Computed values

TiSi (1 0 0) surface (space group Cmmm), 12.7 Å film / DFT (PBE) (remark: doubtful) / density of states N(E) averaged over approximately EF ± 0.2 eV: 0.592 states/eV per atom
NaAgSc2TeSe3 (space group Pmmm) / PET-MAD-S 1.6 (machine-learned potential) / Debye temperature ΘD from the average sound velocity: 319.6 K
Ge3Si (space group P3m1), arsenic substituting for silicon, 1 in 9 / DFT (PBEsol) / a: 3.973 Å / lattice parameter c: 6.534 Å / avg. dopant–NN distance (4 neighbors): 2.508 Å / relative change in mean atomic volume: 0.769 %
ThTe3 (space group P2_1/m), 2D sheet, 1 layer / r²SCAN+rVV10 / ionisation energy: 5.8 eV
Al2Cu, (100)-oriented film, about 13 Å thick / DFT (PBEsol) (remark: doubtful) / density of states N(E) averaged over approximately EF ± 0.2 eV: 0.362 states/eV per atom
A-type Y2O3 (0001) surface (space group P-3m1), 5.9 Å film / HSE06@PBE / theoretical min. direct gap: 5.707 eV [lab value: bulk Y2O3 (Ia-3): band gap 5.6 eV (approximate value)]
1T-HfSe2 (space group P-3m1), 2D sheet, 1 layer / optB88-vdW / E_vac − E_CBM: 5.1 eV
Mo3Ni (space group Pm-3m) / EAM (force field) / atomic volume: 16 Å³ per atom
Mg3P2 (space group Pn-3m) / DFT (PBEsol) / birefringence n∥ − n⊥ relative to the optic axis: 0.000
SrCl2, (010)-oriented film, about 13 Å thick / DFT (PBE) / E_vac − E_CBM: 2.7 eV
NbWMoSi6 (space group Fmm2), neutral B interstitial, 27-atom cell, from the pure elements / DFT (PBE) / formation energy: 1.0 eV
ScBi2SbTe6 (space group Cm), sheet, 1 layer / DFT (PBE) (remark: doubtful) / ionisation energy: 5.0 eV
Ga2AlP3 (0 1 0) surface (space group Imm2), 5.8 Å film / DFT (LDA) / E_vac − E_CBM: 5.4 eV
PtPd5Si3 (space group Amm2), (010) surface, 16.8 Å film / DFT (PBE) / work function Φ: 4.7 eV
HfZrW4 (space group F-43m), neutral vacancy on the hafnium sublattice, 24-atom cell / DFT (PBE) / average outward displacement of the defect's nearest neighbors: -0.003 Å / maximum host-atom displacement: 0.021 Å
3C-SiC, phosphorus substituting for silicon, 1 in 16 / DFT (PBE) (remark: doubtful: it includes the strain energy of another functional's geometry) / energy of substitution: 1.5 eV
Ge2Si3 (space group Cm), neutral Si-on-Ge antisite (next to 4 Ge), 30-atom cell / HSE06@PBE (remark: doubtful: the k-points may have missed a band edge, or a crossing of bands) / theoretical maximum bandgap in the neighbourhood of the Fermi energy: 1.177 eV / theoretical E_gap (HOMO-LUMO): 1.177 eV
Al4As3P (space group P-43m) / GW (G0W0@PBEsol) / theoretical band gap Eg: 1.9 eV
beta-Si3N4, oxygen substituting for nitrogen (site 1 of 2), 1 in 16 / DFT (PBEsol) (remark: doubtful) / a: 7.620 Å / lattice parameter c: 2.941 Å
GeSi2 (space group P3m1), neutral interstitial lithium, 24-atom cell, Ge-rich / DFT (PBEsol) / formation energy: 0.2 eV
YScAlN3 (space group P3m1) / hybrid DFT (HSE06) / theoretical band gap Eg: 1.3 eV
cubic Cs3AlF6 (1 1 0) surface, 9.8 Å film / DFT (LDA) / E_vac − E_CBM: 1.9 eV
TiTaAl4 (space group P2/m) / DFT (LDA) / shortest interatomic distance d_min: 2.654 Å
Zn6S5Se (space group Cm), antimony substituting for sulfur (site 1 of 5), 1 in 10 / DFT (PBE) / a: 20.55 Å / unit cell dimension b: 3.911 Å / lattice parameter c: 6.781 Å / avg. dopant–NN distance (4 neighbors): 2.569 Å / relative change in mean atomic volume: 3.445 %
CaTe2 (space group Pa-3) / DFT (PBEsol) / hole effective mass mh* harmonically averaged over directions: 0.841 m₀
GeHfN2O (space group Cm) / SevenNet-l3i5 (machine-learned potential) / Debye temperature ΘD from the average sound velocity: 353.7 K
tetragonal LiInO2 (1 1 0) surface, 6.1 Å film / DFT (r2SCAN) / ionisation energy: 5.7 eV
L12 FeNi3 (space group Pm-3m), (111) surface, 4.0 Å film / DFT (PBE) (remark: doubtful) / spin polarisation of the electronic states near the Fermi level: -67.77 %
rhombohedral Bi2Se3, 2D sheet, 2 layers / HSE06@PBE / theoretical band gap Eg: 0.8 eV [lab value: Bi2Se3 (tetradymite-type, 2 quintuple layers, R-3m): optical gap 0.8 eV (few layers, film, 2 layers, optical absorption)]
HfZrC2 (space group R-3m), neutral vacancy on the hafnium sublattice, 32-atom cell, from the pure elements / DFT (PBE) (remark: doubtful: it includes the strain energy of another functional's geometry) / formation energy: 9.4 eV
PVO4 (space group I-4) / WC (remark: doubtful) / hole effective mass mh* harmonically averaged over directions: 6.512 m₀
KMo3S3 (space group P6_3/m), niobium substituting for molybdenum, 1 in 12 / DFT (PBE) (remark: doubtful: it includes the strain energy of another functional's geometry) / energy of substitution: -0.5 eV